Q: What does DFT (PBEsol) give for hexagonal MnNiP (P6̄2m, No. 189) (biaxially strained by +2.4% in the (101̄0) plane, cell otherwise fixed)?
A: The density of states within about 0.2 eV of the Fermi energy is 0.638 states/eV per atom, the spin polarisation near the Fermi level is -54.26 %, the highest spin moment of any atom is 2.424 Bohr magnetons and the mean in-plane stress (negative in compression) is 9.485 GPa.

Q: What does revPBE give for trigonal RuIrCo (P3m1, No. 156)?
A: The net magnetization is 0.0 Bohr magnetons per atom.

Task: estimate the MACE-MPA-0+D3(BJ) (machine-learned potential) result for tetragonal Sr₂HfZrO₆ (I4/m, No. 87) (-3% biaxial strain parallel to (110)).
Answer: strain energy per atom 31.11 meV atom⁻¹ and mean in-plane stress (negative in compression) -12.55 GPa

Task: estimate the r2SCAN+rVV10 result for trigonal Pb₆C₅Ge (P3m1, No. 156).
Answer: density of states within about 0.4 eV of the Fermi energy 0.205 states/eV per atom

Q: What does PET-OMAD-S (machine-learned potential) give for Ag4GeSiSb4 (Amm2) (remark: without LO-TO splitting)?
A: The highest phonon wavenumber at q = 0 (without LO–TO splitting) is 350 1/cm.

Q: What does PW91 give for hexagonal TaN (P6̄2m, No. 189) (remark: doubtful: it includes the strain energy of another functional's geometry)?
A: The E_form is -1.2 eV atom⁻¹.
Measurements on TaN (phase not stated) find a formation enthalpy of -1.31 eV/atom (298 K).

Task: estimate the GFN1-xTB (tight binding) result for orthorhombic BN (Fmm2, No. 42) (-3% uniaxial strain parallel to [001]).
Answer: cell volume per atom 9 Å³/atom
In the lab, unstrained BN (F-43m) shows a volume of 5.91 Å³/atom (diffraction).

Task: estimate the SevenNet-0 (machine-learned potential) result for rhombohedral Sc₂BiAlO₆ (R3, No. 146) (+1% uniaxial strain parallel to [0001]).
Answer: cell volume per atom 12 Å³/atom

Q: What does PET-OMat-S (machine-learned potential) give for monoclinic In₃Ga₂AlP₆ (C2, No. 5) (at the lattice parameters of In₃Ga₂AlAs₆)?
A: The minimum optical phonon frequency ω_min at the Γ point (imaginary modes negative) is 74.17 1/cm.

Q: What does GFN1-xTB (tight binding) give for monoclinic In₄PAs₃ (Cm, No. 8) (remark: without LO-TO splitting)?
A: The highest phonon wavenumber at q = 0 (without LO–TO splitting) is 325 1/cm.

Task: estimate the DFT (PBEsol) result for In3GaP4 (Amm2) (+3.38% shear strain between [100] and [010]).
Answer: strain energy per atom 2.041 meV atom⁻¹ and shear stress 0.805 GPa

Task: estimate the HSE03 result for rhombohedral Ga₅NP₂As₂ (R3m, No. 160).
Answer: calculated band-gap energy 0.0 eV

Task: estimate the DFT (PBEsol) result for orthorhombic PdTiSi₂ (Pmn2₁, No. 31).
Answer: density of states within about 0.2 eV of the Fermi energy 0.454 states/eV per atom

Q: What does DFT (PBEsol) give for trigonal CdSiCS (P3m1, No. 156) ([0001] axis strained by -1.5%, remaining dimensions unchanged)?
A: The average nearest-neighbour interatomic distance is 2.069 Å, the shortest center-to-vertex distance in the C coordination polyhedron is 1.974 Å and the distance from carbon to the furthest atom in its first coordination sphere is 2.173 Å.

Q: What does MACE-MPA-0 (machine-learned potential) give for cubic Cs₃GaCl₆ (Fm3̄m, No. 225)?
A: The E_form is -1.8 eV atom⁻¹.

Task: estimate the DFT (PBEsol) result for cubic GeC₇ (P4̄3m, No. 215) (+1% biaxial strain parallel to (001)).
Answer: CBM effective mass 0.42 mₑ

Q: What does HSE06@PBE give for monoclinic Zn₄GeS₆ (Cc, No. 9) (at the lattice parameters of Zn₄SiS₆)?
A: The calculated lowest direct band-gap energy E_dir is 2.306 eV.

Task: estimate the DFT (PBE) result for tetragonal TbNi₄B₄ (P4₂/n, No. 86).
Answer: E_form -0.4 eV atom⁻¹

Q: What does PET-MAD-S 1.6 (machine-learned potential) give for Zr3Ga2 (P4/mbm)?
A: The cell volume per atom is 20 Å³/atom.
In experiments on it, the volume is 19.94 Å³/atom (diffraction).

Q: What does PBE0@PBE give for monoclinic SnWO₅ (Pm, No. 6)?
A: The calculated band-gap energy is 2.9 eV.

Task: estimate the DFT (PBEsol) result for tetragonal WMoO₆ (P4mm, No. 99) (at p = 9 GPa).
Answer: minimum optical phonon frequency ω_min at the Γ point (imaginary modes negative) -257.3 1/cm

Q: What does DFT (PBE) give for orthorhombic PbSn₃Se₈ (Cmmm, No. 65)?
A: The density of states within about 0.4 eV of the Fermi energy is 0.644 states/eV per atom.

Task: estimate the DFT (PBEsol) result for tetragonal Co₂HfGa₂ (I4/mmm, No. 139) (at the lattice parameters of Co₂HfSi₂).
Answer: calculated band-gap energy 0.0 eV

Task: estimate the PET-MAD-S 1.6 (machine-learned potential) result for LaRhSi3 (I4mm) (+2.4% shear strain between [100] and [001]).
Answer: minimum optical phonon frequency ω_min at the Γ point (imaginary modes negative) 113.1 1/cm